Calculated properties

We ran G0W0@r²SCAN on Li2HfO3 (C2/c) and found that its minimum over k of E_c(k) − E_v(k) in r2SCAN-based G0W0 is 6.93 eV and its offset of the smallest direct gap above the band gap in G0W0 starting from r2SCAN is 0.07 eV. When NiV2Se4 (C2/m) is calculated with DFT (r2SCAN), the heat of formation is -0.81 eV atom⁻¹. We ran r²SCAN+rVV10 on orthorhombic titanium tetrafluoride (TiF₄) (Pmmn) and found that its average volume per atom is 14.6 Å^3/atom. We ran r²SCAN+rVV10 on monoclinic Cu₂IO₆ (C2) and found that its calculated band-gap energy is 0.59 eV. When CaFe2PN4 (I-42m) is calculated with DFT (r2SCAN), the magnetization M is 0.00 μB/atom. When YScS3 (Pnma) is calculated with r²SCAN+rVV10, the calculated minimum vertical gap between the valence and conduction bands is 1.06 eV. We ran hybrid DFT (HSE06) on monoclinic barium fluoride (BaF₂) (P2₁/m) and found that its magnetization M is 0.00 μB/atom. Experimentally, SnPdZr (F-43m) has a volume of 21.05 Å³/atom (diffraction). When hexagonal SnPdZr (P6₃mc) is calculated with DFT (r2SCAN), the average volume per atom is 20.3 Å^3/atom. When tetragonal PtBe₂S₃ (P4̄m2) is calculated with hybrid DFT (HSE06), the calculated band-gap energy is 2.42 eV. We ran hybrid DFT (HSE06) on hexagonal BiSF (P6₃/mmc) and found that its calculated band-gap energy is 1.92 eV. When HgIBr (P212121) is calculated with r²SCAN+rVV10, the mass density is 6.25 g/cm³ and the E_coh is 1.65 eV atom⁻¹. We ran a fit to the RPA's screening (on r²SCAN's bands) on KBiGeS4 (P21/c) and found that its inverse screening length is 1.20 Å⁻¹. When rhombohedral CrYCl₆ (R3) is calculated with r²SCAN+rVV10, the magnetization M is 0.38 μB/atom. In experiments on TlCl (Pm-3m), the formation enthalpy is -204.1 kJ/mol, or -1.058 eV/atom (298 K). We ran DFT (r2SCAN) on hexagonal thallium chloride (TlCl) (P6̄m2) and found that its heat of formation is -1.16 eV atom⁻¹. We ran DFT (r2SCAN) on orthorhombic rubidium hydroxide (RbOH) (Cmc2₁) and found that its average volume per atom is 15.7 Å^3/atom. We ran hybrid DFT (HSE06) on tetragonal TcPdF₆ (P4₂nm) and found that its calculated minimum vertical gap between the valence and conduction bands is 3.03 eV and its mass density is 4.51 g/cm³. When V2CoB6 (R-3m) is calculated with DFT (r2SCAN), the magnetization M is 0.00 μB/atom. We ran derived from r²SCAN and from AFQMC on cohesion (with the RPA's size correction) on tetragonal beryllium silicon nitride (BeSiN₂) (P4̄m2) and found that its cohesive energy density (CED) by auxiliary-field QMC is 0.711 eV/Å³. When orthorhombic NiNaF₄ (Cmc2₁) (transition: Néel) is calculated with r²SCAN+U fit to orders, Monte Carlo, the antiferromagnetic ordering temperature T_N by total-energy mapping is 94 K. When SrCaCu4S4 (P-3m1) is calculated with r²SCAN, of the electrons alone, at long wavelengths, the refractive index n is 2.732 and the optical anisotropy Δn is 0.058. When KAlC (P63/mmc) is calculated with DFT (r2SCAN), the magnetization M is 0.00 μB/atom. In the lab, Ca2MgSi2O7 (akermanite, P-421m) shows a formation enthalpy of -3877.2 kJ/mol (298 K). We ran hybrid DFT (HSE06) on triclinic dicalcium magnesium disilicate (Ca₂MgSi₂O₇) (P1̄) and found that its heat of formation is -3.03 eV atom⁻¹. When NbNi5Te2 (I4/mmm) (compare: mixture) is calculated with DFT (PBEsol), the V_0 (PBEsol) is 15.81 Å^3/atom and the PBEsol formation enthalpy ΔH_f at 0 K is -0.258 eV atom⁻¹. When triclinic VMn₅O₈ (P1̄) is calculated with r²SCAN+U, the mass density is 4.81 g/cm³ and the energy above the convex hull of competing phases is 15 meV/atom. Measurements on WOCl3 (phase not stated) find a formation enthalpy of -694.1 kJ/mol (single crystal). When orthorhombic tungsten oxytrichloride (WOCl₃) (Imm2) is calculated with r²SCAN+rVV10, the heat of formation is -1.48 eV atom⁻¹. We ran DFT (PBE) on orthorhombic Sn₂RhSr (Cmcm) and found that its average volume per atom is 24.9 Å^3/atom. We ran r²SCAN+rVV10 on Li2MnN2H2 (Ima2) and found that its average volume per atom is 8.7 Å^3/atom. We ran DFT (PBE) on monoclinic Li₇CuO₁₁ (Cm) and found that its mass density is 2.73 g/cm³, its energy above the convex hull of competing phases is 68 meV/atom, its E_coh is 3.66 eV atom⁻¹ and its DOS at E_F is 0.28 per eV per atom. We ran hybrid DFT (HSE06) on monoclinic MnHfB₂O₆ (C2) and found that its E_g (HSE06) is 4.65 eV. We ran DD-RSH-CAM with spin-orbit coupling on triclinic As₈P₈Te₄ (P1̄) and found that its calculated DD-RSH-CAM direct–fundamental gap difference E_g,dir − E_g is 0.17 eV. We ran DFT (r2SCAN) on rhombohedral Rh₆Gd₂B (R3m) and found that its magnetization M is 0.76 μB/atom. When cubic Ir₈Ni₈Hf₆Si₇ (Fm3̄m) is calculated with DFT (r2SCAN), the average volume per atom is 13.7 Å^3/atom.